- orthorhombic NbVO₄ [Cmmm, orthorhombic], +2.25% biaxial strain in the (001) plane: PBE (remark: not the ground state) net magnetic moment μ 0.00 μB/atom
- hcp Zn [P63/mmc], at 6 GPa: PBE+D3(BJ) density of states within about 0.2 eV of the Fermi energy 0.172 states/eV per atom, avg. Fermi velocity v_F 14.74 10⁵ m/s
- monoclinic TaNbN₂ [C2/m, monoclinic], -3% biaxial strain in the (001) plane: LDA density of states within about 0.2 eV of the Fermi energy 0.182 states/eV per atom
- monoclinic Ti₂Nb₃MoN₆ [Cm, monoclinic]: r2SCAN density of states within about 0.4 eV of the Fermi energy 0.406 states/eV per atom
- rhombohedral YSc₄N₅ [R3̄m, rhombohedral], -1.6% biaxial strain in the (10-10) plane: PBEsol ε_zz (z normal to the (101̄0) plane) 0.821 %
- tetragonal Ba₂ZrTiO₆ [P4mm, tetragonal], on the lattice of Pb2ZrTiO6: RPBE computed VBM–CBM gap 2.09 eV [measured: unstrained Ba2ZrTiO6 (alloy, Pm-3m): band gap 3.3 eV (diffuse reflectance)]
- orthorhombic SrZrO₃ [Amm2, orthorhombic]: PW91 (remark: doubtful: it includes the strain energy of another functional's geometry) ΔE_f -3.28 eV/atom [measured: SrZrO3 (Pnma): formation enthalpy -1767.3 kJ/mol (298 K)]
- wolframite-type MgWO₄, -0.8% biaxial strain in the (100) plane: PBEsol (remark: doubtful) hole effective mass m_h* harmonically averaged over directions 2.385 m_0
- cubic NdSe [Fm3̄m, cubic], on the lattice of NdTe: PBE incompressibility 29 GPa
- WMoO4 [P-6m2]: PBE+D3(BJ) effective mass of electrons 0.65 m_0
- tetragonal PbSi₉ [I4̄m2, tetragonal]: LDA (remark: doubtful: so small a gap may close between the k-points) computed VBM–CBM gap 0.09 eV
- W3MoS3Se5 [P3m1], -3.6% biaxial strain in the (0001) plane, other dimensions held: PBE+D3(BJ) effective mass of electrons 0.46 m_0
- orthorhombic AuLaH₄ [Cmmm, orthorhombic], at 4.5 GPa: PBE+D3(BJ) average volume per atom 11.4 Å³ per atom
- MoO₃, 2D form, +1% biaxial strain in its plane: PET-MAD-S 1.6 (machine-learned potential) strain energy 1.614 meV/atom, avg. in-plane σ_2D (tension > 0) 1.392 N/m
- rhombohedral Zn₅Ge [R32, rhombohedral], +2.25% biaxial strain in the (0001) plane: PET-OMat-S (machine-learned potential) (remark: doubtful: it relaxed to a cell whose proportions differ from the given one's by over 8%) average volume per atom 16.4 Å³ per atom
- MoS2, sheet: LDA ΔE_f -1.06 eV/atom
- rhombohedral Hf₂ZrS₆ [R3̄, rhombohedral], -1% biaxial strain in the (0001) plane: PBE+D3(BJ) ε_zz (z normal to the (0001) plane) 0.374 %
- tetragonal In₂GaAs₂Sb [I4mm, tetragonal]: PET-MAD-S 1.6 (machine-learned potential) ΔE_f -0.01 eV/atom
- tetragonal HfZrSi₂O₈ [P4̄m2, tetragonal]: HSEsol computed VBM–CBM gap 5.02 eV
- h-BN [P6₃/mmc, hexagonal], +2.25% shear strain between [11-20] and [1-100]: PBE (remark: doubtful) hole effective mass m_h* harmonically averaged over directions 0.954 m_0
- trigonal TiSiC₂ [P3m1, trigonal], -1% uniaxial strain along [0001]: PBEsol (remark: without LO-TO splitting) top zone-centre optical mode 721 cm⁻¹
- tetragonal GaP [I4mm, tetragonal], at 1.5 GPa: optB88-vdW incompressibility 82 GPa [measured: GaP (cubic, F-43m) at ambient pressure: bulk modulus 89 GPa]
- L12 Au₃Ni [Pm3̄m, cubic], at 8 GPa: PET-OMat-S (machine-learned potential) average volume per atom 15.4 Å³ per atom
- orthorhombic Ti₂WGe₆ [C222, orthorhombic], +3% biaxial strain in the (001) plane: r2SCAN average volume per atom 16.2 Å³ per atom
- rhombohedral GaFeO₃ [R3̄, rhombohedral], -1.5% uniaxial strain along [1-100]: PBEsol maximum local spin moment 3.851 Bohr magnetons, strain energy 1.734 meV/atom, stress along the uniaxial loading direction (positive for tension) -3.601 GPa [measured: unstrained GaFeO3 (Pna21): ordered moment 3.9 μB (for Fe, Fe1 site)]
- trigonal NbSn₂S₃Se₃ [P3m1, trigonal]: LDA density of states at the Fermi energy 0.292 states/eV per atom
- tetragonal FeSe [P4/nmm, tetragonal], +3% uniaxial strain along [110]: rev-vdW-DF2 (remark: doubtful) average volume per atom 18.4 Å³ per atom [measured: unstrained FeSe (P4/nmm): volume 19.66 Å³/atom (295 K, diffraction)]
- orthorhombic MgZnBr₄ [Cmmm, orthorhombic]: PBE+D3 average volume per atom 26.7 Å³ per atom
- orthorhombic GaB₃N₃As [Pmm2, orthorhombic]: MACE-MPA-0+D3(BJ) (machine-learned potential) minimum optical phonon frequency ω_min at the Γ point (imaginary modes negative) -130.4 cm⁻¹
- orthorhombic MnFeNi₆ [Cmmm, orthorhombic]: PBEsol ΔE_f -0.09 eV/atom
- trigonal S [P3₁21, trigonal]: PBE (remark: doubtful) a-axis lattice constant 5.031 Å
- hexagonal VAl [P6̄m2, hexagonal], +4.5% biaxial strain in the (0001) plane: PBEsol density of states within about 0.2 eV of the Fermi energy 0.775 states/eV per atom, avg. Fermi velocity v_F 3.517 10⁵ m/s, strain energy 53.15 meV/atom, mean biaxial stress (tension positive) 12.35 GPa